LiCrRu2 (No. 225) was studied in PBE, where its unit cell dimension a equals 5.824 angstrom, its density equals 8.778 g/cc, its mean distance to the closest neighbouring atom equals 2.522 angstrom and its shortest interatomic contact equals 2.522 angstrom. Within PBEsol, InBNSb (P3m1) is found to have a unit cell dimension a of 3.598 angstrom and a c lattice constant of 6.114 angstrom. Within r2SCAN, a Ga substitutional on Sn (GaSn) in SnGeSiN4 (No. 11) (1 out of 4) is found to have a unit cell dimension a of 8.051 angstrom, a b of 3.086 angstrom, a c lattice constant of 8.145 angstrom, an average of the 4 shortest interatomic distances from the doping site of 1.920 angstrom and a per-atom volume change ΔV/V0 of -1.909 %. BaLaGaO4 (No. 107) was studied in PBE, where its unit cell dimension a equals 3.971 angstrom, its c lattice constant equals 12.99 angstrom, its density equals 6.642 g/cc, its mean distance to the closest neighbouring atom equals 2.182 angstrom and its shortest interatomic contact equals 1.989 angstrom. A (010) film of LaBO3 (about 8 Å thick) was studied in PBEsol, where its unit cell dimension a equals 5.804 angstrom, its b equals 8.220 angstrom, its mean distance to the closest neighbouring atom equals 1.568 angstrom and its separation of the outermost nuclei along the surface normal equals 7.225 angstrom. ordered Mg0.75Zn0.25O (No. 221) was studied in PBEsol, where its unit cell dimension a equals 4.231 angstrom. Fe2Pt3Ni3 (No. 115) was studied in PBE, where its unit cell dimension a equals 3.730 angstrom and its c lattice constant equals 7.554 angstrom. Within PBE, Mg2STe (P-6m2) is found to have a unit cell dimension a of 3.943 angstrom, a c lattice constant of 6.611 angstrom, a density of 3.885 g/cc, a mean distance to the closest neighbouring atom of 2.777 angstrom and a mean S–neighbor distance (6 nearest neighbors) of 2.739 angstrom. Nb7MoN8 (No. 25) was studied in r2SCAN, where its unit cell dimension a equals 2.959 angstrom, its b equals 11.17 angstrom and its c lattice constant equals 5.119 angstrom. Within r2SCAN, Ga4Al2P5N (C2) is found to have a unit cell dimension a of 5.301 angstrom, a b of 15.73 angstrom, a c lattice constant of 5.297 angstrom and a conventional unit cell angle β of 90.08 degrees. dimanganese phosphide (No. 189) was studied in PBE, where its unit cell dimension a equals 6.073 angstrom and its c lattice constant equals 3.258 angstrom. Measurements on it find a = 6.074, c = 3.454 Å (Fe2P type). An Al substitutional on Si (AlSi) (site 2 of 7) in ordered Si3.5Ge0.5C3 (No. 8) (7.14% Al-doped) was studied in r2SCAN, where its unit cell dimension a equals 10.67 angstrom, its b equals 3.128 angstrom, its c lattice constant equals 9.758 angstrom, its average of the 4 shortest interatomic distances from the doping site equals 2.022 angstrom and its per-atom volume change ΔV/V0 equals 0.979 %. A Cl substitutional on I (ClI) (4-fold site) in Li4SrSe2I2 (No. 123) (1 out of 8) was studied in PBEsol, where its unit cell dimension a equals 4.639 angstrom, its c lattice constant equals 11.38 angstrom, its average of the 4 shortest interatomic distances from the doping site equals 3.121 angstrom and its per-atom volume change ΔV/V0 equals -1.629 %. Within PBE, zinc blende Si0.5Ge0.5 is found to have a unit cell dimension a of 5.599 angstrom. Within PBEsol, a Cl substitutional on S (ClS) (site 2 of 4) in ordered ZnS0.8Se0.2 (No. 160) (25% Cl-doped) is found to have a unit cell dimension a of 3.837 angstrom, a c lattice constant of 49.67 angstrom, an average of the 4 shortest interatomic distances from the doping site of 2.625 angstrom and a per-atom volume change ΔV/V0 of 6.258 %. A Sn substitutional on Si (SnSi) in NiSiAs (No. 216) (1 out of 8) was studied in PBEsol, where its unit cell dimension a equals 5.682 angstrom, its average of the 4 shortest interatomic distances from the doping site equals 2.578 angstrom and its per-atom volume change ΔV/V0 equals 2.942 %. lithium borocarbide (No. 194) was studied in PBE, where its unit cell dimension a equals 2.751 angstrom. Measurements on it find a = 2.751, c = 7.055 Å (hexagonal layered, ordered B-C layers, 300 K, x-ray powder diffraction). Within r2SCAN, N substituting for O (6-fold site) in BaCuO2 (Cmcm) (6.25% N) is found to have a unit cell dimension a of 3.998 angstrom, a b of 16.51 angstrom, a c lattice constant of 4.016 angstrom, an average nearest-neighbor distance at the doped site of 1.849 angstrom and a per-atom volume change ΔV/V0 of 0.535 %. KIn3 (No. 225) was studied in PBEsol, where its unit cell dimension a equals 7.581 angstrom, its density equals 5.846 g/cc, its mean distance to the closest neighbouring atom equals 3.283 angstrom and its mean In–neighbor distance (8 nearest neighbors) equals 3.283 angstrom. TaW (No. 10) was studied in r2SCAN, where its unit cell dimension a equals 2.811 angstrom, its b equals 4.569 angstrom and its c lattice constant equals 10.51 angstrom. Pb substituting for Hf (site 2 of 2) in Hf2Zr2TiN5 (R3m) (1 in 8) was studied in r2SCAN, where its unit cell dimension a equals 3.218 angstrom, its average of the 6 shortest interatomic distances from the doping site equals 2.442 angstrom and its per-atom volume change ΔV/V0 equals 2.495 %. 3R-gallium monoselenide (at a (0001) biaxial strain of -1%) was studied in PBE+D3(BJ), where its unit cell dimension a equals 3.742 angstrom and its c lattice constant equals 23.95 angstrom. In experiments on unstrained GaSe (3-layer polytype, R3m), a = 3.755, c = 23.92 Å. w-indium mononitride was studied in PBE, where its unit cell dimension a equals 3.580 angstrom, its c lattice constant equals 5.789 angstrom, its density equals 6.657 g/cc, its mean distance to the closest neighbouring atom equals 2.183 angstrom and its mean In–neighbor distance (4 nearest neighbors) equals 2.185 angstrom. When InN (P63mc) is measured, a = 3.545 Å (300 K) and the density is 6.916 g/cm³ (wurtzite, X-ray density). Within PBEsol, Ge substituting for As in Al4P3As (R3m) (1 in 4) is found to have a unit cell dimension a of 3.895 angstrom, a c lattice constant of 38.64 angstrom, an average of the 4 shortest interatomic distances from the doping site of 2.450 angstrom and a per-atom volume change ΔV/V0 of 0.205 %. Within PBEsol, a Si substitutional on As (SiAs) in Ga2NAs (No. 160) (1 out of 7) is found to have a unit cell dimension a of 3.541 angstrom, a c lattice constant of 18.21 angstrom, an average of the 4 shortest interatomic distances from the doping site of 2.323 angstrom and a per-atom volume change ΔV/V0 of -0.960 %. Within PBE+D3(BJ), a P substitutional on S (PS) (site 3 of 3) in ordered MoS1.5Se0.5 (No. 31) (16.7% P-doped) is found to have a unit cell dimension a of 3.206 angstrom, a b of 11.85 angstrom, a c lattice constant of 5.544 angstrom, an average of the 3 shortest interatomic distances from the doping site of 2.410 angstrom and a per-atom volume change ΔV/V0 of -2.880 %. ordered GaSe0.5S0.5 (No. 156) was studied in PBE+D3(BJ), where its unit cell dimension a equals 3.682 angstrom, its c lattice constant equals 15.59 angstrom, its density equals 4.547 g/cc, its mean distance to the closest neighbouring atom equals 2.408 angstrom and its mean interlayer distance equals 7.792 angstrom. Ba substituting for K in Cs2KAgF6 (Fm-3m) (1 in 4) was studied in PBEsol, where its unit cell dimension a equals 9.243 angstrom, its average of the 6 shortest interatomic distances from the doping site equals 2.431 angstrom and its per-atom volume change ΔV/V0 equals 2.540 %. titanium(III) oxybromide (No. 59) was studied in r²SCAN+rVV10, where its unit cell dimension a equals 3.363 angstrom, its b equals 4.005 angstrom and its c lattice constant equals 7.958 angstrom. Experiment gives it a = 3.485 Å (short in-plane axis, on the paper's own axes). FeNiP4 (No. 10) was studied in PBEsol, where its unit cell dimension a equals 4.772 angstrom, its b equals 2.927 angstrom, its c lattice constant equals 5.534 angstrom, its density equals 5.122 g/cc, its mean distance to the closest neighbouring atom equals 2.208 angstrom and its conventional unit cell angle β equals 90.09 degrees. Within PBEsol, a Ru substitutional on Fe (RuFe) in Bi2FeAlO6 (No. 146) (1 out of 4) (remark: not the ground state) is found to have a unit cell dimension a of 5.482 angstrom, a c lattice constant of 13.48 angstrom, an average of the 6 shortest interatomic distances from the doping site of 2.025 angstrom and a per-atom volume change ΔV/V0 of -0.239 %. Within PBEsol, an As substitutional on S (AsS) (site 1 of 6) in ordered Cd0.5Zn0.5S (No. 156) (5.56% As-doped) is found to have a unit cell dimension a of 3.945 angstrom, a c lattice constant of 19.59 angstrom, an average of the 4 shortest interatomic distances from the doping site of 2.416 angstrom and a per-atom volume change ΔV/V0 of 0.809 %.